Calculated properties

[DFT-HSE06] Pt3GaO8 [R-3m]: calculated energy band gap = 0.17 eV
[DFT-HSE06] UMo6S8 [R-3]: calculated energy band gap = 0.65 eV
[G0W0 from r²SCAN, plus r²SCAN's shift by spin-orbit coupling] La3CuO2S3 [Pnma], at the r²SCAN equilibrium geometry: calculated energy band gap = 2.06 eV
[GW (G0W0 from r²SCAN)] KLaTiO4 [P4/nmm]: calculated energy band gap = 4.45 eV; vs experiment: band gap = 4.09 eV (powder)